Within DFT (r2SCAN), triclinic Ca(HSeO3)2·H2O (space group P-1) (remark: without LO-TO splitting) is found to have a highest phonon wavenumber at q = 0 (without LO–TO splitting) of 3473 cm⁻¹.

Within DFT (r2SCAN), trigonal PaZn2Cs3O6 (space group P-3m1) (remark: has imaginary modes; without LO-TO splitting) is found to have a highest phonon wavenumber at q = 0 (without LO–TO splitting) of 748 cm⁻¹.

Within DFT (r2SCAN), monoclinic TiHfCa2O6 (space group P2_1/c) (remark: without LO-TO splitting) is found to have a highest phonon wavenumber at q = 0 (without LO–TO splitting) of 802 cm⁻¹.

Within DFT (r2SCAN), cubic Al3SmPb2O8 (space group Pn-3m) (remark: has imaginary modes; without LO-TO splitting) is found to have a highest phonon wavenumber at q = 0 (without LO–TO splitting) of 986 cm⁻¹.

Within r2SCAN+U, SrMnO2I (space group Cmcm) (remark: without LO-TO splitting) is found to have a highest phonon wavenumber at q = 0 (without LO–TO splitting) of 635 cm⁻¹.

monoclinic Na2Sb2C2O4F6 (space group C2/c) was studied in DFT (r2SCAN) (remark: without LO-TO splitting), where its highest phonon wavenumber at q = 0 (without LO–TO splitting) equals 1611 cm⁻¹.

Within DFT (r2SCAN), tetragonal SrBaF4 (space group I4_1/amd) (remark: without LO-TO splitting) is found to have a highest phonon wavenumber at q = 0 (without LO–TO splitting) of 335 cm⁻¹.

orthorhombic CdCs2P2O7 (space group Pnma) was studied in DFT (r2SCAN) (remark: without LO-TO splitting), where its highest phonon wavenumber at q = 0 (without LO–TO splitting) equals 1196 cm⁻¹.

monoclinic Hg2Ge2As3P (space group C2) was studied in r2SCAN+rVV10 (remark: without LO-TO splitting), where its highest phonon wavenumber at q = 0 (without LO–TO splitting) equals 356 cm⁻¹.

Within r2SCAN+rVV10, orthorhombic PbS (lead monosulfide) (space group Pnma) (remark: without LO-TO splitting) is found to have a highest phonon wavenumber at q = 0 (without LO–TO splitting) of 262 cm⁻¹. Measurements on PbS (Fm-3m) find a highest zone-centre phonon of 65 cm⁻¹ (at 300 K).

Within DFT (r2SCAN), hexagonal In3Sr (space group P6_3/mmc) (remark: without LO-TO splitting) is found to have a highest phonon wavenumber at q = 0 (without LO–TO splitting) of 142 cm⁻¹.

orthorhombic InPtSr (space group Pnma) was studied in DFT (r2SCAN) (remark: without LO-TO splitting), where its highest phonon wavenumber at q = 0 (without LO–TO splitting) equals 154 cm⁻¹.

Within r2SCAN+U+rVV10, LiCrBr4 (space group P2/m) (remark: without LO-TO splitting) is found to have a highest phonon wavenumber at q = 0 (without LO–TO splitting) of 320 cm⁻¹.

triclinic IrLaO5 (space group P-1) was studied in DFT (r2SCAN) (remark: has imaginary modes; without LO-TO splitting), where its highest phonon wavenumber at q = 0 (without LO–TO splitting) equals 820 cm⁻¹.

Within DFT (r2SCAN), α-PbO2-type tin(IV) oxide (space group Pbcn) (remark: without LO-TO splitting) is found to have a highest phonon wavenumber at q = 0 (without LO–TO splitting) of 743 cm⁻¹. In experiments on SnO2 (rutile (cassiterite), P42/mnm), the highest zone-centre phonon is 773 cm⁻¹ (Raman).

Within DFT (r2SCAN), Ga-1212 GaCu2EuSr2O7 (remark: without LO-TO splitting) is found to have a highest phonon wavenumber at q = 0 (without LO–TO splitting) of 679 cm⁻¹.